At the HSE06 hybrid DFT level, cubic CoOs3V4 in Im-3m, no. 229 shows a computed band gap of 0.00 eV.

At the DFT (PBEsol) level, the neutral Se_B defect in triclinic B2K2Se7 in P-1, no. 2 (calculated in a cell of 44 atoms) shows a M_tot per cell of 1 μB and a maximum site-projected spin moment of 0.264 μB.

According to r2SCAN meta-GGA, the Lu_Y defect in orthorhombic lanthanum yttrium oxide (1 of 8 replaced) has a cell length a of 6.080 Å, a length of lattice vector b of 8.508 Å, a unit-cell parameter c of 5.876 Å, a ⟨d⟩ from the doped site to its 6 NNs of 2.228 Å and a relative change in volume per atom of -0.515 %.

At the r²SCANh level, Zr substituting for Sc in Sc3VO6 in R-3 (16.7% Zr) shows a computed largest gap near EF of 1.925 eV, a computed occupied-unoccupied gap of 0.495 eV, a M_tot per cell of 5 μB and a maximum site-projected spin moment of 2.276 μB.

At the rev-vdW-DF2 level, monoclinic MoSe4Ta in C2/m, no. 12 shows a computed band gap of 0.00 eV.

At the HSE06 hybrid DFT level, the (11-20) surface of rhombohedral CoLa2Si in R3m, no. 160 (10.1 Å thick film) (remark: doubtful: it includes the strain energy of another functional's geometry) shows an E_surf of 0.93 J/m².

At the r2SCAN meta-GGA level, the Ni_Ir defect in rhombohedral InIrMg2O6 in R3, no. 146 (1 of 4 replaced) (remark: not the ground state) shows a M_tot per cell of 7 μB and a maximum site-projected spin moment of 1.093 μB.

At the DFT (PBEsol) level, Ta2MoCrN4 in P-6m2 shows a K0 of 356 GPa.

According to DFT (PBEsol), the S_O defect (site 1 of 5) in orthorhombic BaV2O6 (barium metavanadate) in C222, no. 21 (1 of 18 replaced) has a ΔE_sub of 3.55 eV.

At the HSE06 hybrid DFT level, tetragonal Mo8Ru in I4/mmm, no. 139 shows a DOS within ~0.2 eV of EF of 0.672 states/eV per atom.

According to HSE06 hybrid DFT, the (110) surface of tetragonal Au3BiMg2 in P4/mmm, no. 123 (9.4 Å thick film) (remark: doubtful: it includes the strain energy of another functional's geometry) has an E_surf of 0.62 J/m².

According to HSE06 hybrid DFT, the neutral V_Mg defect (next to 3 In, 7 Mg and 3 Zn) in monoclinic InMg3Zn in C2/m, no. 12 (30-atom host supercell, chemical potentials taken from the elemental phases) (remark: doubtful: it includes the strain energy of another functional's geometry) has an energy of formation of 0.68 eV.

At the r2SCAN meta-GGA level, the (010) surface of monoclinic AgInTe3Zn in Cm, no. 8 (4.5 Å thick film) shows an electron affinity of 3.58 eV.

At the r2SCAN meta-GGA level, tetragonal NiPtRh2 in P4/mmm, no. 123 shows a DOS within ~0.4 eV of EF of 1.141 states/eV per atom and a maximum site-projected spin moment of 1.020 μB.

According to DFT (PBEsol), PdAu2In3Sn in P-1 has an In–neighbour distance averaged over the 5 closest atoms of 2.787 Å.

At the PET-OMat-S (machine-learned potential) level, hexagonal IrSb2Zr6 in P-62m, no. 189 shows a single-crystal elastic constant C44 of 61.52 GPa and a ν_VRH of 0.302.

According to r2SCAN meta-GGA, orthorhombic Ga4IrNi3Y2 in C222, no. 21 has a DOS within ~0.4 eV of EF of 0.578 states/eV per atom.

According to HSE06@PBE, the (100) surface of rutile-type silica (10.5 Å thick film) has a computed lowest direct band-gap energy E_dir of 6.743 eV. Measurements on bulk SiO2 (P42/mnm) find an optical gap of 8.75 eV (single crystal, 290 K, optical absorption threshold).

At the PET-OMat-S (machine-learned potential) level, the Al_Ga defect (site 2 of 3) in monoclinic Fe6Ga6Sc in C2/m, no. 12 (1 of 12 replaced) shows a ΔE_sub of -0.26 eV.

According to r2SCAN meta-GGA, the Pb_Al defect in tetragonal AlCo4Ti3 in P4/mmm, no. 123 (1 of 4 replaced) has a DOS within ~0.4 eV of EF of 0.388 states/eV per atom, a spin polarization around the Fermi energy of 82.62 %, a M_tot per cell of 12.81 μB and a maximum site-projected spin moment of 1.251 μB.

According to r2SCAN meta-GGA, Zn substituting for In in MgSc2In in Cmcm (1 in 12) has a ΔE_sub of 0.69 eV.

According to r²SCAN+rVV10, the (11-20) surface of MgZr2N in R3m (9.8 Å film) has a DOS within ~0.2 eV of EF of 0.725 states/eV per atom.

According to AM05, the Au_B defect in cubic AgBC4N4 (silver tetracyanoborate) in P-43m, no. 215 (1 of 4 replaced) (remark: doubtful: it includes the strain energy of another functional's geometry) has a ΔE_sub of 3.42 eV.

According to HSE06 hybrid DFT, Ni substituting for Au in Y2IrAuC in P4/mmm (25% Ni) has a DOS within ~0.4 eV of EF of 0.295 states/eV per atom.

At the DFT-LDA level, the (001) surface of TaRh2 in I41/amd (17.9 Å film) shows a DOS within ~0.2 eV of EF of 0.579 states/eV per atom.

According to DFT-LDA, an atomically thin sheet of monoclinic Se4SnTi in P2/c, no. 13 (1-layer slab) has an electron affinity of 5.64 eV.

According to MACE-MPA-0 (machine-learned potential), In3AlGaPAs4 in C2 has a G_VRH of 25.93 GPa, an E_Hill of 68.07 GPa, a largest normal-mode wavenumber at the simulation cell's Brillouin-zone center of 360.5 1/cm, an In3Al2PAs4–In3Ga2PAs4 mixing energy (Imm2 endmembers as reference) of 0.990 meV atom⁻¹, a ν_VRH of 0.313 and a Vickers hardness HV from an empirical formula of 3.915 GPa.

According to r2SCAN meta-GGA, the (001) surface of Pt2Cu in Cmcm (9.7 Å film) has a DOS within ~0.2 eV of EF of 0.940 states/eV per atom.

At the DFT (PBEsol) level, monoclinic ordered Cs0.5K0.5IO3 in Pm, no. 6 shows a directional harmonic mean hole mass ⟨1/mh*⟩⁻¹ of 0.624 m_0, a G_VRH of 14.99 GPa, an E_Hill of 37.57 GPa, a largest normal-mode wavenumber at the simulation cell's Brillouin-zone center of 763.5 1/cm, a ν_VRH of 0.253 and an isotropic aggregate VP of 3.094 km/s.

According to HSE06 hybrid DFT, Ca2AuO2Cl in R-3m has a cell length a of 3.764 Å, a unit-cell parameter c of 27.96 Å, a mass per unit volume of 5.004 g/cm³, a mean NN distance of 2.255 Å and a Ca–neighbour distance averaged over the 3 closest atoms of 2.249 Å.

According to vdW-DF2, hexagonal C2GaSTi4 in P-6m2, no. 187 has a DOS within ~0.4 eV of EF of 0.370 states/eV per atom.

According to r2SCAN meta-GGA, the (11-20) surface of RbCrSe2 in R-3m (7.6 Å film) has an electron affinity of 3.16 eV.